DFT results

r²SCAN+rVV10 run on RbLiBe2O3 [No. 63] finished: ΔHf = -2.38 eV atom⁻¹
RPBE run on Rb2CoS3 [No. 12], compare: mixture finished: GGA-RPBE atomic volume = 33.39 Å^3/atom, RPBE formation energy = -0.677 eV atom⁻¹, largest atomic magnetic moment calculated with the RPBE functional = 2.15 μB
PBE run on antimony trioxide [No. 164] finished: theoretical smallest direct band-gap energy Eg,dir = 3.33 eV [measured: Sb2O3 (orthorhombic, Pccn): optical gap 3.3 eV]
r2SCAN run on GdNi5H3 [P31m] finished: ΔHf = -0.20 eV atom⁻¹
r²SCAN+U run on Sr3Co2IrO9 [No. 164] finished: ΔHf = -1.97 eV atom⁻¹
r2SCAN run on Li4Sn [No. 122] finished: ΔHf = -0.36 eV atom⁻¹
r²SCAN+rVV10 run on ZnPtTe2 [P42/mmc] finished: ρ = 7.91 g/cm3, energy above the convex hull of competing phases = 186 meV atom⁻¹, cohesive energy per atom = 3.51 eV atom⁻¹
r2SCAN run on LiRh2Si2 [P4/mbm] finished: ΔHf = -0.79 eV atom⁻¹
r²SCAN+rVV10 run on K4PdP2Cl2 [No. 46] finished: V/N = 28.9 Å^3/atom
PBE run on CsLi2TaS4 [No. 40] finished: ρ = 3.13 g/cm3, energy above the convex hull of competing phases = -26 meV atom⁻¹, cohesive energy per atom = 4.32 eV atom⁻¹
r2SCAN run on ReCl2 [No. 166] finished: ΔHf = 0.49 eV atom⁻¹
r2SCAN run on Yb3Tl [Pm-3m] finished: V/N = 29.0 Å^3/atom
r²SCAN+rVV10 run on KAlSe2 [No. 122] finished: ρ = 3.33 g/cm3, cohesive energy per atom = 3.81 eV atom⁻¹
PBE run on NaNbO2 [No. 194] finished: V/N = 11.2 Å^3/atom [measured: volume 11.01 Å³/atom (diffraction)]
PBE run on Li2Pt [No. 225] finished: V/N = 17.5 Å^3/atom [measured: Li2Pt (P6/mmm): volume 13.46 Å³/atom (diffraction)]
HSEsol run on olivine-type magnesium thioaluminate finished: net spin moment = 0.00 Bohr magnetons per atom
r²SCAN+rVV10 run on ThCr2Si2-type TlCo2Se2 finished: ΔHf = -0.26 eV atom⁻¹
r²SCAN+rVV10 run on Mn5FeGa2 [P-4m2] finished: V/N = 12.9 Å^3/atom
r2SCAN run on Ba2NdBiO6 [No. 14] (remark: 4f moments left out) finished: net spin moment = 0.00 Bohr magnetons per atom
PBE run on DyPdCd [P-62m] (remark: 4f levels left out) finished: theoretical band gap Eg = 0.00 eV
r2SCAN run on MnBeGe [P4/nmm] finished: largest site-resolved magnetic moment = 3.59 μB, μ0M = 0.00 T, magnitude of the spin polarization at the Fermi level = 0.0 %, lowest energy among non-FM spin configurations, referenced to FM = -143 meV per magnetic atom
PBEsol run on Rb5Au3S4 [No. 5] finished: theoretical smallest direct band-gap energy Eg,dir = 2.29 eV
PBE run on CsLi3F4 [No. 190] finished: ρ = 2.97 g/cm3, energy above the convex hull of competing phases = 14 meV atom⁻¹, cohesive energy per atom = 4.13 eV atom⁻¹
r²SCANh run on Ca2YNbO6 [No. 148] finished: net spin moment = 0.00 Bohr magnetons per atom